Formula & Space group & Case & Theory & Remark & Mean atomic volume [Å³ per atom] & experiment \\
\hline
rhombohedral potassium hexachloroniobate(V) & R$\bar{3}$ & at 8 GPa & DFT-PBEsol & - & 20.5 & - \\
SiGe & P63mc & - & DFT (r2SCAN) & - & 21.3 & - \\
monoclinic PbBiO$_2$F & P2$_1$/m & - & DFT-PBEsol & - & 18.1 & - \\
hexagonal HfPdGa & P$\bar{6}$m2 & - & hybrid DFT (HSE06) & - & 17.0 & HfPdGa (P-62c): volume 16.99 Å³/atom (293 K, diffraction) \\
eta-AuSn$_4$ & Ccce & +1.6% uniaxial strain along [001] & HSE12+SOC & - & 25.3 & unstrained AuSn4 (Aea2): volume 24.84 Å³/atom (diffraction) \\
rhombohedral GeBi$_2$Te$_4$ & R$\bar{3}$m & - & DFT (LDA) & - & 30.7 & volume 29.61 Å³/atom (diffraction) \\
cubic In$_4$Ni$_4$BiSb$_3$ & P$\bar{4}$3m & - & HSE03 & - & 20.4 & - \\
cubic ScZr$_3$N$_4$ & Pm$\bar{3}$m & - & MACE-MPA-0 (machine-learned potential) & - & 12.0 & - \\
monoclinic La$_2$AgGa$_3$ & Cm & - & DFT-PBEsol & - & 22.3 & - \\
orthorhombic Cs$_2$AgAs & Cmcm & - & DFT (r2SCAN) & - & 37.0 & - \\
trigonal SrZnSbH & P3m1 & - & DFT (r2SCAN) & - & 21.5 & - \\
rhombohedral BaPO$_3$ & R3m & - & MACE-MPA-0 (machine-learned potential) & - & 26.0 & - \\
triclinic Zr$_4$Ta & P$\bar{1}$ & - & vdW-DF3-opt1 & - & 21.2 & - \\
cubic TaAlCu$_4$ & F$\bar{4}$3m & - & hybrid DFT (HSE06) & - & 13.4 & - \\
hexagonal Sc$_4$SnN$_2$S & P$\bar{6}$m2 & - & AM05 & - & 15.3 & - \\
orthorhombic titanium(IV) phosphide & Pnma & - & DFT-PBEsol & - & 15.7 & - \\
rhombohedral CdSnPAs & R3m & - & DFT (r2SCAN) & - & 27.2 & - \\
cubic ZnPdNiIn & F$\bar{4}$3m & - & HSEsol & - & 14.3 & - \\
trigonal K$_3$ClBr$_2$ & P$\bar{3}$m1 & at 1 GPa & r2SCAN+D4 & - & 32.3 & - \\
rhombohedral calcium stannate & R$\bar{3}$ & -1% uniaxial strain along [11-20] & hybrid DFT (HSE06) & - & 13.3 & unstrained CaSnO3 (R-3): volume 13.29 Å³/atom (diffraction) \\
tetragonal sodium niobate & P4mm & - & vdW-DF3-opt2 & - & 12.5 & NaNbO3 (Pbcm): volume 11.92 Å³/atom (diffraction) \\
tetragonal ordered CsCl$_{0.5}$Br$_{0.5}$ & P4/mmm & - & DFT-PBEsol & - & 44.0 & - \\
NaTlInNbTe4 & I222 & - & DFT-PBEsol & - & 32.3 & - \\
orthorhombic WSO$_2$ & Cmmm & - & HSE12s+SOC & - & 17.8 & - \\
TiZn2 & P-62m & - & DFT-PBEsol & - & 14.5 & TiZn2 (P63/mmc): volume 15.19 Å³/atom (diffraction) \\
CdI2-type hafnium disulfide & - & at 2 GPa & r2SCAN+rVV10 & - & 21.2 & - \\
orthorhombic ScAgSiSn & Pmmm & - & DFT (r2SCAN) & - & 19.2 & - \\
monoclinic BaAg$_2$SiS$_3$Se & Cm & - & DFT-PBEsol & - & 22.9 & - \\
SrAu2GaSn & Imm2 & - & hybrid DFT (HSE06) & - & 23.3 & - \\
TiMoSSe3 & P3m1 & +0.8% biaxial strain in the (0001) plane & GFN1-xTB (tight binding) & doubtful: it relaxed to a cell whose proportions differ from the given one's by over 8% & 19.5 & - \\
monoclinic Mg$_2$Sn$_2$P$_3$As & C2 & +0.75% biaxial strain in the (001) plane & hybrid DFT (HSE06) & - & 25.8 & - \\
orthorhombic Ca$_6$Mg$_3$Ag$_2$Au & Cmmm & - & DFT-PBEsol & - & 26.8 & - \\